Simulation summary

Cu₂HgBrCl₂I in P1, #1, under biaxial strain of -0.8% in the (001) plane / HSE06 / calculated Eg (direct): 1.783 eV / strain energy per atom: 0.258 meV per atom / avg. in-plane stress (+ = tension): -0.179 GPa
cubic ZnO₂ / WC / calculated bandgap: 2.22 eV; vs expt.: ZnO2 (Pa-3): band gap = 4.6 eV (nanostructure, optical absorption)